Simulation summary

orthorhombic MoO₃ (space group Cmcm), +1% uniaxial strain along [010] by M06 → computed energy gap 2.02 eV; vs expt.: unstrained MoO3 (orthorhombic layered, Pnma): band gap = 3.0 eV
orthorhombic MoSi₂ (space group Pnma) by HSE → computed energy gap 0.00 eV
tetragonal Mn₂Ga₅ (space group P4/mbm), +2.4% biaxial strain in the (110) plane by HSE → computed energy gap 0.00 eV
tetragonal CSe₂ (space group P4₂/mnm), at 0.5 GPa, started as P42/mnm by evGW0@r2SCAN → computed energy gap 4.57 eV
C22H14 (space group P-1), at 0.5 GPa by HISS → computed energy gap 1.26 eV; vs expt.: C22H14 (P-1) at ambient pressure: optical gap = 1.84 eV (single crystal, 20 K, transmission EELS)
tetragonal KCuC₂ (space group P4/mmm) by DFT-LDA → computed energy gap 1.78 eV
Se2O (space group C2) by HSE06+D3 (remark: doubtful: it relaxed to a cell whose proportions differ from the given one's by over 8%) → computed energy gap 2.33 eV
Ru3Pt2Ni (space group C2/m) by HSE → computed energy gap 0.00 eV
W7O6F30 (space group R-3) by rVV10 → computed energy gap 3.11 eV
cubic Fe₅Al₃ (space group Im-3m), +2% biaxial strain in the (001) plane, other dimensions held by HSE → computed energy gap 0.00 eV
Ag7Cu (space group Fm-3m) by DFT-LDA → computed energy gap 0.00 eV
orthorhombic Fe₂CoNi₅ (space group Pmmm) by GGA-PBEsol → computed energy gap 0.00 eV
SeO2 (space group P42/mbc), -3.6% uniaxial strain along [100] by DFT-LDA → computed energy gap 3.23 eV
orthorhombic YBiO₂Se (space group Cmcm), +2.4% biaxial strain in the (100) plane by TASK → computed energy gap 2.43 eV
orthorhombic MoPO₄ (space group Cmcm), at 15 GPa by HSE (remark: not the ground state) → computed energy gap 2.45 eV
monoclinic CeVO₄ (space group C2/c), on the lattice of CeNbO4 by r²SCAN → computed energy gap 0.00 eV; vs expt.: unstrained CeVO4 (I41/amd): band gap = 1.8 eV (powder, diffuse reflectance)
orthorhombic Pb₂Hg₂S₃Te (space group Pmmm) by TM → computed energy gap 0.00 eV
monoclinic C₆Cl₂N₂S₄ (space group P2₁/c), at 8 GPa by HISS → computed energy gap 0.82 eV
tetragonal Hf₆Zn₄InPb (space group I4/mmm), +3% biaxial strain in the (001) plane, other dimensions held by GGA-PBEsol → computed energy gap 0.00 eV
Hf3InP (space group Cmcm), +1.6% uniaxial strain along [010] by HSE → computed energy gap 0.00 eV
monoclinic CdBi₂S₄ (space group C2/m) by HSE → computed energy gap 2.17 eV
hexagonal BaS (space group P6₃/mmc) by OFR2 → computed energy gap 1.97 eV; vs expt.: BaS (phase not stated): band gap = 3.81 eV (2 K, indirect, X-Γ)
tetragonal LaAgSbF (space group P4/nmm) by HSE → computed energy gap 0.20 eV
CdZn4S3Te2 (space group Imm2) by HSE → computed energy gap 1.58 eV
trigonal BaFePtO₆ (space group P-31c), spins ferromagnetic by WC → computed energy gap 0.00 eV
monoclinic MgCdZn₂O₄ (space group Pm), -1% biaxial strain in the (010) plane by HSE06@PBE → computed energy gap 2.46 eV
orthorhombic Ir₂InB (space group Cmcm), +0.5% uniaxial strain along [010] by GGA-PBEsol → computed energy gap 0.00 eV
trigonal Ta₂TiSiC₄ (space group P3m1), P3m1 order with 30% unlike pairs by rSCAN → computed energy gap 0.00 eV
monoclinic Ga2S3 (space group Cc), +1.12% shear strain between [001] and [010] by r²SCAN → computed energy gap 2.33 eV; vs expt.: unstrained Ga2S3 (monoclinic, Cc): band gap = 3.05 eV (single crystal, 300 K, thermoreflectance)
monoclinic Pt₅PdS₁₂ (space group C2/m), -0.8% uniaxial strain along [100] by r2SCAN+rVV10 → computed energy gap 0.81 eV
La8As4Sb3P (space group I4/mmm), +4.5% uniaxial strain along [001] by PBE0 → computed energy gap 0.37 eV
orthorhombic InB₃N₃P (space group Amm2) by HSE → computed energy gap 0.00 eV